{"formula": "ordered Mg0.5Zn0.5Te", "sg": "P-4m2, tetragonal", "case": "uniaxial [001] strain of +1.2%", "xc": "PET-MAD-S 1.6 (machine-learned potential)", "Tr(κL)/3 at 300 K [W/m-K]": 15.10, "basal-plane (⊥ c) lattice thermal conductivity at T = 300 K [W/m-K]": 15.85, "κL along the c axis at 300 K [W/m-K]": 13.61, "mean phonon thermal conductivity κph at 300 K, excluding phonon-isotope scattering [W/m-K]": 15.82}
{"formula": "HgAl2Te4", "sg": "P-42m", "xc": "PET-MAD-S 1.6 (machine-learned potential)", "Tr(κL)/3 at 300 K [W/m-K]": 2.486, "basal-plane (⊥ c) lattice thermal conductivity at T = 300 K [W/m-K]": 2.840, "κL along the c axis at 300 K [W/m-K]": 1.777, "mean phonon thermal conductivity κph at 300 K, excluding phonon-isotope scattering [W/m-K]": 2.519}
{"formula": "GaAl2P3", "sg": "I-4m2, tetragonal", "case": "ε_biax = -1% in the (001) plane", "xc": "PET-MAD-S 1.6+D3(BJ) (machine-learned potential)", "Tr(κL)/3 at 300 K [W/m-K]": 49.87, "basal-plane (⊥ c) lattice thermal conductivity at T = 300 K [W/m-K]": 56.16, "mean phonon thermal conductivity κph at 300 K, excluding phonon-isotope scattering [W/m-K]": 51.04}
{"formula": "half-Heusler ZrCoBi", "experimental value": "thermal conductivity 16.2 W/(m K) (polycrystal, 98.1% dense, 295 K, less the electrons' part, laser flash)", "xc": "PBEsol", "Tr(κL)/3 at 300 K [W/m-K]": 17.66, "mean phonon thermal conductivity κph at 300 K, excluding phonon-isotope scattering [W/m-K]": 18.00}
{"formula": "Y2O2S", "sg": "P6_3/mmc, hexagonal", "xc": "PET-OMat-S+D3(BJ) (machine-learned potential)", "Tr(κL)/3 at 300 K [W/m-K]": 13.81, "basal-plane (⊥ c) lattice thermal conductivity at T = 300 K [W/m-K]": 15.74, "κL along the c axis at 300 K [W/m-K]": 9.969, "mean phonon thermal conductivity κph at 300 K, excluding phonon-isotope scattering [W/m-K]": 13.87}
{"formula": "Mg3SeO2", "sg": "Cmc2_1, orthorhombic", "xc": "r2SCAN", "Tr(κL)/3 at 300 K [W/m-K]": 8.601, "mean phonon thermal conductivity κph at 300 K, excluding phonon-isotope scattering [W/m-K]": 8.853}
{"formula": "Mg6SeO5", "sg": "P31m", "xc": "PET-OMAD-S+D3(BJ) (machine-learned potential)", "Tr(κL)/3 at 300 K [W/m-K]": 8.574, "basal-plane (⊥ c) lattice thermal conductivity at T = 300 K [W/m-K]": 7.033, "κL along the c axis at 300 K [W/m-K]": 11.65, "mean phonon thermal conductivity κph at 300 K, excluding phonon-isotope scattering [W/m-K]": 8.894}
{"formula": "ordered Ga0.75Al0.25P", "sg": "Pmm2, orthorhombic", "xc": "PET-MAD-S 1.6 (machine-learned potential)", "Tr(κL)/3 at 300 K [W/m-K]": 44.53, "mean phonon thermal conductivity κph at 300 K, excluding phonon-isotope scattering [W/m-K]": 45.74}
{"formula": "w-BN", "sg": "P63mc", "case": "-1% biaxial strain in the (11-20) plane", "experimental value": "unstrained BN (hexagonal (α-BN), P63/mmc): thermal conductivity 2.9 W/(m K) (along c); unstrained BN (hexagonal): thermal conductivity 0.62 W/(cm K), or 62 W/(m K) (in the basal plane, 293 K, pyrolytic (CVD), turbostratic); unstrained BN (zincblende, F-43m): thermal conductivity 7.4 W/(cm K)", "xc": "PET-OMat-S (machine-learned potential)", "Tr(κL)/3 at 300 K [W/m-K]": 693.8, "basal-plane (⊥ c) lattice thermal conductivity at T = 300 K [W/m-K]": 712.0, "κL along the c axis at 300 K [W/m-K]": 657.4, "mean phonon thermal conductivity κph at 300 K, excluding phonon-isotope scattering [W/m-K]": 1273}
{"formula": "B4 ZnO", "experimental value": "thermal conductivity 54 W/(m K) (hexagonal, 300 K, mean over crystal axes), thermal conductivity 54 W/(m K) (single crystal, along c, 300 K)", "xc": "PBEsol", "Tr(κL)/3 at 300 K [W/m-K]": 48.94, "κL along the c axis at 300 K [W/m-K]": 53.06, "mean phonon thermal conductivity κph at 300 K, excluding phonon-isotope scattering [W/m-K]": 54.35}
{"formula": "Ti3SnO8", "sg": "C222, orthorhombic", "xc": "PET-OMat-S+D3(BJ) (machine-learned potential)", "Tr(κL)/3 at 300 K [W/m-K]": 5.072, "mean phonon thermal conductivity κph at 300 K, excluding phonon-isotope scattering [W/m-K]": 5.088}
{"formula": "ordered Mg2Sn0.5Si0.5O4", "sg": "F-43m, cubic", "xc": "PET-OMat-S (machine-learned potential)", "Tr(κL)/3 at 300 K [W/m-K]": 9.446, "mean phonon thermal conductivity κph at 300 K, excluding phonon-isotope scattering [W/m-K]": 9.622}
{"formula": "Li2SrGeS4", "sg": "I-42m, tetragonal", "xc": "PET-OMat-S (machine-learned potential)", "Tr(κL)/3 at 300 K [W/m-K]": 2.459, "basal-plane (⊥ c) lattice thermal conductivity at T = 300 K [W/m-K]": 2.714, "κL along the c axis at 300 K [W/m-K]": 1.948, "mean phonon thermal conductivity κph at 300 K, excluding phonon-isotope scattering [W/m-K]": 2.487}
{"formula": "SrLu2O4", "sg": "Fd-3m, cubic", "xc": "PET-OMat-S+D3(BJ) (machine-learned potential)", "Tr(κL)/3 at 300 K [W/m-K]": 10.06, "mean phonon thermal conductivity κph at 300 K, excluding phonon-isotope scattering [W/m-K]": 10.07}
{"formula": "ordered MgTe0.5S0.5", "sg": "P-4m2, tetragonal", "xc": "r2SCAN", "Tr(κL)/3 at 300 K [W/m-K]": 14.57, "basal-plane (⊥ c) lattice thermal conductivity at T = 300 K [W/m-K]": 16.23, "κL along the c axis at 300 K [W/m-K]": 11.26, "mean phonon thermal conductivity κph at 300 K, excluding phonon-isotope scattering [W/m-K]": 15.54}
{"formula": "zinc-blende InSb", "sg": "F-43m, cubic", "case": "uniaxial [001] strain of -1.2%", "experimental value": "InSb (F-43m): thermal conductivity 0.16 W/(cm K) (300 K, lattice part, n-type); unstrained InSb (sphalerite, F-43m): thermal conductivity 16 W/(m K) (300 K); unstrained InSb (zincblende, F-43m): thermal conductivity 18 W/(m K) (298 K)", "xc": "r2SCAN", "Tr(κL)/3 at 300 K [W/m-K]": 16.32, "basal-plane (⊥ c) lattice thermal conductivity at T = 300 K [W/m-K]": 16.42, "κL along the c axis at 300 K [W/m-K]": 16.13, "mean phonon thermal conductivity κph at 300 K, excluding phonon-isotope scattering [W/m-K]": 16.44}